DFT results

At the DFT (PBE) level, SnSiGe2 in R3m (uniaxial strain ∥ [0001]: -1.6%) shows an atomic volume of 25.5 Å^3/atom.
According to SCAN, alpha-GeTe in R3m (+1% uniaxial strain along [11-20]) has an atomic volume of 26.5 Å^3/atom. When unstrained GeTe (Fm-3m) is measured, the volume is 27.16 Å³/atom (diffraction).
According to r2SCAN meta-GGA, hexagonal-diamond Ge in P63/mmc has an atomic volume of 22.8 Å^3/atom. Experimentally, Ge (Fd-3m) has a volume of 22.64 Å³/atom (298 K, diffraction).
According to DFT (PBE), In4P2AsSb in P-4m2 (at 2 GPa) has an atomic volume of 28.3 Å^3/atom.
At the PBE+U level, Sr2CrAlO5 in Ima2 shows an atomic volume of 13.3 Å^3/atom.
According to DFT (PBEsol), WC-type NbN (biaxially strained by +1% in the (0001) plane) has an atomic volume of 10.8 Å^3/atom. As measured, unstrained NbN (P-6m2) has a volume of 10.44 Å³/atom (diffraction).
At the DFT (PBEsol) level, ThGa2 in P6/mmm (biaxially strained by +1.5% in the (0001) plane) shows an atomic volume of 21.9 Å^3/atom. As measured, unstrained ThGa2 (P6/mmm) has a volume of 22.17 Å³/atom (diffraction).
According to MACE-MPA-0 (machine-learned potential), Au2SnBi in P-6m2 has an atomic volume of 25.2 Å^3/atom.